DFT results

| compound | symmetry | case | measured | functional | remark | result |
|---|---|---|---|---|---|---|
| CoNiSi2 | Pmm2 | (110) surface, 4.3 Å film | - | DFT-PBEsol | - | net magnetization 0.00 μB per atom |
| β-TaNO | #14 | (001) surface, 7.7 Å thin film | - | DFT-PBEsol | - | ionization potential (IP) 6.89 eV |
| Mo1 S5 Se5 W4 | #8 | neutral S on the Se site (site 4 of 5), 30-atom simulation cell | - | PBE+D3(BJ) | - | computed largest eigenvalue gap in the neighborhood of the Fermi level 0.873 eV; computed HOMO-LUMO energy gap ΔE<sub>HL</sub> 0.873 eV |
| InGaSb2 | P3m1 | - | - | DFT-r2SCAN | doubtful | modulus of rigidity (Hill average) 25.47 GPa; E<sub>VRH</sub> 64.71 GPa; c<sub>11</sub> 81.89 GPa; c<sub>12</sub> 33.58 GPa; c<sub>13</sub> 22.09 GPa; c<sub>33</sub> 103.4 GPa |
| InGaSe3 | R32 | Si substituting for Ga, 1 in 6 | - | DFT-r2SCAN | - | average DOS within approximately ±0.4 eV of the Fermi level 0.175 states/eV per atom |
| Fe2 Hf1 Mo1 Sb2 | #160 | Y incorporated on the Hf sublattice, 1 in every 4 substituted | - | DFT-PBEsol | - | a-axis lattice constant 4.202 Å; c-axis length 20.52 Å; mean dopant–neighbour distance over the 10 closest atoms 2.880 Å; ΔV/V (per-atom volumes) 1.624 % |
| bcc indium metal | - | - | In (I4/mmm): volume 26.02 Å³/atom (diffraction) | DFT-PBE | - | V/N 27.3 A^3/atom |
| WMn2B4 | Immm | - | - | DFT-PBEsol | - | net magnetization 0.51 μB per atom |